With SevenNet-0 (machine-learned potential), we obtain for the Va_Si[0] defect in NbSi2 (niobium disilicide) in #153 (niobium-rich, 27 atoms/cell) an E_f of 0.61 eV.
With LDA, we obtain for brunogeierite (iron orthogermanate) a near-Fermi-level density of states (DOS, window half-width ≈ 0.4 eV) of 0.453 states/eV per atom, a spin polarisation of the electronic states near the Fermi level of -98.44 % and a maximum local spin moment of 3.372 Bohr magnetons. Measurements on it find an ordered moment of 3 μB (for Fe, give or take 0.1, in a non-coplanar order with six propagation vectors, by neutron diffraction, on a single crystal).
Calculations on ZnCd3S4 in P-43m with HSE06@PBE yield a calculated widest band gap in the vicinity of the Fermi level of 2.123 eV and a calculated ε(lowest unoccupied) − ε(highest occupied) of 2.123 eV.
With GGA-PBEsol, we obtain for Ti2CO in #166 a near-Fermi-level density of states (DOS, window half-width ≈ 0.2 eV) of 0.414 states/eV per atom, a mean Fermi velocity ⟨vF⟩ of 4.914 10⁵ m/s, a Hill shear modulus of 146.8 GPa, a polycrystalline Young's modulus (Hill) of 366.7 GPa, a C11 of 442.4 GPa and a C12 of 148.8 GPa.
With LDA, we obtain for SnSi4C in #156 (at a (0001) biaxial strain of -1.6%, indices referred to the ordered structure's axes) a near-Fermi-level density of states (DOS, window half-width ≈ 0.4 eV) of 0.269 states/eV per atom.
Calculations on In5Ga3O12 in #1 with HSE06@PBE yield a calculated electronic band gap of 2.57 eV.
Calculations on the As_Se defect (site 3 of 3) in Ta2SSe3 in #156 (substituted fraction x = 1/12) with PBE+D3(BJ) (remark: doubtful) yield a near-Fermi-level density of states (DOS, window half-width ≈ 0.4 eV) of 0.647 states/eV per atom.
Calculations on the Va_In[0] defect (site 1 of 2) in In2ScN3 in #36 (24-atom simulation cell) with HSEsol (remark: doubtful) yield a calculated widest band gap in the vicinity of the Fermi level of 0.829 eV.
With HSEsol, we obtain for the Va_O[0] defect in rutile titanium dioxide (24-atom simulation cell) (remark: doubtful) a total spin moment ms of the cell of 0.250 Bohr magnetons and a maximum local spin moment of 0.066 Bohr magnetons.
With GGA-PBEsol, we obtain for the (001) face of TaAs2 (tantalum diarsenide) in #12 (13.5 Å thick layer) a work function of 5.02 eV.
Calculations on the Hg_Sb defect in ScGe2SbTe5 in #156 (substituted fraction x = 1/4) with rev-vdW-DF2 (remark: doubtful) yield a ΔE_sub of 0.38 eV.
Calculations on a two-dimensional crystal of HfZr3Se8 in #164 (thickness of 2 layers) with PBE0@PBE yield a calculated electronic band gap of 1.80 eV.
With GGA-PBEsol, we obtain for Cl substituting for S (next to 3 Mg and 1 Zn) in Mg2CdZnS4 in Pm (1 in 16) an a of 6.963 angstrom, a cell length b of 3.986 angstrom, a cell length c of 6.923 angstrom, an average bond length at the dopant site (4 nearest neighbors) of 2.824 angstrom and a volume change per atom of 1.886 %.
Calculations on the F_O defect in rhombohedral lanthanum gallate (x_F = 16.7%) with GGA-PBE yield an a of 5.765 angstrom, a cell length c of 14.09 angstrom, an average bond length at the dopant site (2 nearest neighbors) of 2.374 angstrom and a volume change per atom of 11.37 %.
Calculations on the (111) surface of L12 NiAu3 in Pm-3m (4.6 Å film) with GGA-PBEsol yield an avg. NN distance rNN of 2.651 angstrom, a height difference between the highest and lowest nuclei in the film of 2.455 angstrom and a minimum interatomic distance of 2.651 angstrom.
Calculations on MgZnTe2(11-20) surface in #160 (4.4 Å thick layer) with r²SCAN yield an electron affinity of 2.78 eV.
Calculations on PdIr(10-11) surface in #166 (4.7 Å thick layer) with r²SCAN+SOC yield a near-Fermi-level density of states (DOS, window half-width ≈ 0.2 eV) of 1.316 states/eV per atom.
Calculations on HfZr3V2Re6 in #156 with GGA-PBE yield a calculated electronic band gap of 0.00 eV.
With GFN1-xTB (tight binding), we obtain for ZrGeSi4N8 in Pm (remark: doubtful: it relaxed to a cell whose proportions differ from the given one's by over 8%) a harmonic average of the effective mass of holes over crystal directions of 2.893 mₑ, a Hill shear modulus of 44.77 GPa, a polycrystalline Young's modulus (Hill) of 121.1 GPa, a highest Gamma-point phonon wavenumber of the calculated cell of 973.1 1/cm, a ΔE_mix vs. Pm GeSi2N4 and Pm ZrSi2N4 of -203.3 meV/atom and a ν_VRH of 0.352.
Calculations on Mg3STe2 in #12 with GGA-PBEsol (remark: doubtful) yield a conduction-band effective mass of 0.25 mₑ.
With GGA-PBE, we obtain for the Va_Te[0] defect (site 3 of 8) in SnGeSb4Te8 in #1 (28-atom simulation cell) an average outward displacement of the defect's nearest neighbors of -0.018 angstrom and a displacement d_max of the most displaced host atom of 0.592 angstrom.
Calculations on Ag5PdSn2 in #25 with PET-OMat-S (machine-learned potential) yield a volume per atom of 18.8 Å^3/atom.
With r²SCAN+D3(BJ)-ATM, we obtain for a neutral H interstitial in Sc2GaAlO6 in Cm (30-atom cell, from the pure elements) (remark: doubtful: it includes the strain energy of another functional's geometry) an E_f of 1.75 eV.
With r²SCAN, we obtain for Ca3Cu2O4Cl2(101) surface in #139 (7.6 Å thick layer) a work function of 5.41 eV.
With r²SCAN+rVV10, we obtain for vanadium at the W position (next to 6 S) in W2S3Se in #156 (biaxial ε∥ = +1% on (0001), doping level 1/8) a calculated widest band gap in the vicinity of the Fermi level of 0.755 eV and a calculated ε(lowest unoccupied) − ε(highest occupied) of 0.000 eV.
Calculations on Hf2ZrTiN4(010) surface in #12 (6.3 Å thick layer) with GGA-PBEsol yield a specific surface energy of 2.98 J m⁻².
Calculations on a (001) film of Co (about 10 Å thick, with Ir for the outermost Co) with rVV10 (remark: doubtful) yield a net spin moment of 1.00 Bohr magnetons per atom.
Calculations on Bi3SbSe3Te3(010) surface in #8 (6.3 Å thick layer) with SCAN (remark: doubtful: it includes the strain energy of another functional's geometry) yield a specific surface energy of 0.36 J m⁻².
Calculations on ZrMoP2 in P-6m2 with GGA-PBEsol yield a mean Fermi velocity ⟨vF⟩ of 2.714 10⁵ m/s.
With PBE+D3, we obtain for the Al_In[0] defect (next to 1 As and 3 Sb) in In2Al3As2Sb3 in #8 (30-atom supercell, elemental reference states) (remark: doubtful: it includes the strain energy of another functional's geometry) an E_f of -0.26 eV.
With SevenNet-l3i5 (machine-learned potential), we obtain for InGaAlAs3 in #156 a volume per atom of 25.7 Å^3/atom.
Calculations on the Ge_Sn[0] defect (next to 3 C and 1 Ge) in Sn2Si3C4Ge in #8 (30-atom simulation cell) with GGA-PBEsol yield a near-Fermi-level density of states (DOS, window half-width ≈ 0.4 eV) of 0.141 states/eV per atom.